First-principles data

Formula & Space group & Case & Method & Result & measured \\
\hline
Na$_3$SbSe$_3$S & R3m & - & PET-OMat-S (machine-learned potential) & cell volume per atom 26.5 Å3/atom & - \\
rock-salt TiN & Fm-3m & Sn substituting for Ti, 1 in 16 & DFT-PBE & near-Fermi-level density of states (DOS, window half-width ≈ 0.4 eV) 0.390 states/eV per atom & - \\
Zn2Cd3SSe2Te2 & Cm & - & HSE06@PBE & theoretical E$_g$ 1.07 eV & - \\
chromium(III) oxide chloride & Pmmn & - & rev-vdW-DF2 & max. atomic spin moment m$_s$ 2.832 Bohr magnetons & - \\
CdZn$_3$S$_3$Se & Cm & - & DFT-PBEsol & unit-cell parameter a 6.771 Å; unit-cell edge length b 3.909 Å; c-axis lattice parameter 13.10 Å; ρ 4.702 g cm⁻³; average nearest-neighbor distance 2.363 Å; average nearest-neighbor distance around Se (CN = 4) 2.426 Å & - \\
lime (CaO) & - & (001)-oriented surface, thickness t = 14.2 Å & DFT (LDA) & E$_{vac}$ − E$_{CBM}$ 1.27 eV & CaO (Fm-3m): electron affinity = 0.8 eV (approximate) \\
BaSrSbVO6 & F-43m & - & DFT-PBEsol & max. atomic spin moment m$_s$ 1.465 Bohr magnetons & - \\
barium carbonate & Pnma & - & HSE06@PBE & theoretical E$_g$ 6.38 eV & - \\
Mg$_2$SnSiO$_6$ & R3 & neutral oxygen self-interstitial, 40 atoms per supercell & DFT-PBEsol & largest atomic shift in the host crystal 0.696 Å & - \\
Si$_2$CO$_6$ & C2 & nitrogen-on-carbon substitution, 1 out of 6 & DFT-PBEsol & unit-cell parameter a 7.670 Å; unit-cell edge length b 4.854 Å; c-axis lattice parameter 5.054 Å; mean dopant-site bond length (CN = 4) 1.546 Å; change in average atomic volume 1.262 % & - \\
VCrCl$_6$ & R3 & - & rev-vdW-DF2 & cell volume per atom 22.1 Å3/atom & - \\
B1 caesium iodide & - & (110)-oriented surface, thickness t = 11.1 Å & MACE-MPA-0 (machine-learned potential) & surface formation energy 0.18 J m-2 & - \\
MnFeTe2 & P-3m1 & (10-10) surface, 14.4 Å film & DFT-PBE & average nearest-neighbor distance 2.618 Å; height difference between the highest and lowest nuclei in the film 13.24 Å; closest atom–atom distance 2.516 Å & - \\
gamma-anhydrous calcium sulfate & P6$_2$22 & - & DFT-HSE06 & theoretical maximum bandgap in the neighbourhood of the Fermi energy 7.626 eV; theoretical electronic gap between occupied and empty levels 7.626 eV & - \\
ilmenite-type ZnTiO3 & R-3 & - & DFT-r2SCAN & unit-cell parameter a 5.071 Å; c-axis lattice parameter 13.87 Å & a = 5.077, c = 13.92 Å (ecandrewsite (ilmenite type), powder) \\
β-elemental tin & I4$_1$/amd & - & DFT-PBEsol & cell volume per atom 26.9 Å3/atom & volume = 27.05 Å³/atom (diffraction) \\